First-principles data

Formula  Symmetry  System  experiment  Theory  Remark  Result
monoclinic Ag2Ga2S3Te  C2  -3% biaxial strain in the (001) plane  -  DFT (r2SCAN)  without LO-TO splitting  maximum zone-center phonon frequency (no LO-TO splitting) 359 1/cm
NbS  Cmcm  -  NbS (P-6m2): volume 15.55 Å³/atom (diffraction)  optB86b-vdW  -  cell volume per atom 15.5 Å³ per atom
trigonal In3AlAs2P2  P3m1  -  -  hybrid DFT (HSE06)  -  heat of formation -0.40 eV per atom
rhombohedral Sn2Cd3STe4  R3m  -  -  rMS-RPBEl  doubtful: the gap is so narrow that the bands may be inverted  harmonic average of the effective mass of holes over crystal directions 0.460 mₑ
tetragonal Ta2Nb  P4/nmm  -  -  GAM  -  cell volume per atom 18.3 Å³ per atom
orthorhombic Mg2CdTe3  Cmc21  -  -  SOGGA11-X  -  calculated electronic band gap 4.31 eV
tetragonal Zn2PBr  I-42d  -  -  DFT (r2SCAN)  doubtful  harmonic average of the effective mass of holes over crystal directions 0.741 mₑ
monoclinic SrCaAg3In  Cm  -  -  PET-OMat-S (machine-learned potential)  -  max. Γ phonon freq. (computed cell) 158.5 1/cm; mixing enthalpy with respect to Cm Sr2Ag3In and Cm Ca2Ag3In 3.639 meV/atom
monoclinic AuAsTe4  C2/m  at 3 GPa  -  optB88-vdW  -  calculated electronic band gap 0.00 eV
Cu2O  Pn-3m  +1% biaxial strain in the (110) plane  -  PET-OMAD-S+D3(BJ) (machine-learned potential)  -  strain energy 0.206 meV/atom; average of the two in-plane principal stresses (tension taken as positive) -0.168 GPa
cubic TiFeCoIn  F-43m  -  -  PET-OMAD-S (machine-learned potential)  -  longitudinal acoustic velocity (polycrystalline average) 5.931 km/s; transverse elastic wave velocity in the polycrystal 3.237 km/s; Debye temperature from elastic wave velocities 453.4 K
trigonal Pd2AuIn3  P-3m1  -  -  r2SCAN+rVV10  -  heat of formation -0.43 eV per atom
tetragonal GaAl2BN4  I-42m  -  -  DFT (r2SCAN)  doubtful: two programs disagree under PBEsol  c-axis component of the lattice thermal conductivity tensor at 300 K 68.26 W/(m·K)
monoclinic TeSe2  C2  +1.6% uniaxial strain along [010], other dimensions held  -  rVV10  doubtful: it relaxed to a cell whose proportions differ from the given one's by over 8%  lowest zone-center optical phonon frequency (negative if imaginary) 100.2 1/cm
monoclinic LiAg2Ga3O6  C2/m  -  -  DFT (PBEsol)  doubtful: the cell and its end members may not have kept one structure  mixing enthalpy with respect to R-3m AgGaO2 and R-3m LiGaO2 77.72 meV/atom
tetragonal Ir2CuNi  I-4m2  -  -  hybrid DFT (HSE06)  -  cell volume per atom 12.6 Å³ per atom
Ni4Au  C2/m  -  -  DFT (PBEsol)  doubtful: it relaxed to a cell whose proportions differ from the given one's by over 8%  longitudinal acoustic velocity (polycrystalline average) 5.071 km/s; transverse elastic wave velocity in the polycrystal 2.507 km/s; Debye temperature from elastic wave velocities 365.7 K
trigonal CdZn4Te5  P3m1  -  -  bond-order (force field)  -  Voigt–Reuss–Hill shear modulus 19.64 GPa; VRH Young's modulus 52.17 GPa; C11 71.95 GPa; C12 38.93 GPa; C13 35.67 GPa; C33 92.68 GPa
tetragonal Ag2InGaSe4  I-4  -  -  DFT (PBEsol)  without LO-TO splitting  maximum zone-center phonon frequency (no LO-TO splitting) 232 1/cm
Na2KPO4  I-42m  -  -  MACE-MPA-0 (machine-learned potential)  -  heat of formation -2.33 eV per atom
Ba2CN2Br2  C2/m  -1% biaxial strain in the (001) plane  -  DD-RSH-CAM+SOC  -  calculated electronic band gap 6.44 eV
Zr4Rh4BiSb3  P-43m  -  -  DFT (r2SCAN)  -  signed birefringence (nε − nω) 0.000
trigonal Ga3AsSb2  P3m1  -  -  PET-OMAD-S (machine-learned potential)  -  Voigt–Reuss–Hill shear modulus 29.20 GPa; VRH Young's modulus 73.93 GPa; C11 95.91 GPa; C12 32.53 GPa; C13 27.41 GPa; C33 107.1 GPa
α-hafnium metal  -  -  -  hybrid DFT (HSE06)  without LO-TO splitting  maximum zone-center phonon frequency (no LO-TO splitting) 97 1/cm
V2Co3  I4/mmm  at 4 GPa  -  DFT (r2SCAN)  -  lowest zone-center optical phonon frequency (negative if imaginary) 110.2 1/cm
Ti3Sn  I4/mmm  -  -  CHGNet 0.3.0 (machine-learned potential)  -  cell volume per atom 18.0 Å³ per atom
tetragonal Fe5S4  I4/m  -  -  SOGGA  -  D(E) averaged from about 0.4 eV below to about 0.4 eV above EF 0.888 states/eV per atom; spin polarisation of the electronic states near the Fermi level 8.75 %; largest on-site spin moment 0.898 μB
orthorhombic Rb2Cu2TeSe  Amm2  -  -  MACE-MPA-0 (machine-learned potential)  -  cell volume per atom 36.4 Å³ per atom
RbNaCa2AsSb  P4mm  -  -  hybrid DFT (HSE06)  -  calculated lowest direct band-gap energy E_dir 1.559 eV
rhombohedral Ta2GaC  R3m  -  -  DFT (r2SCAN)  -  phonon-limited basal-plane resistivity at 300 K 11.60 μΩ·cm; phonon-limited resistivity along the c axis at 300 K 63.78 μΩ·cm; electron-phonon coupling parameter 0.370; electron mean free path λ (300 K) 8.735 nm
chalcopyrite cadmium tin diarsenide  I-42d  +3% uniaxial strain along [110]  -  DFT (LDA)  without LO-TO splitting  maximum zone-center phonon frequency (no LO-TO splitting) 224 1/cm
hexagonal Cd2MnS3  P63mc  -  -  PET-OMat-S (machine-learned potential)  not the ground state  lowest zone-center optical phonon frequency (negative if imaginary) 24.65 1/cm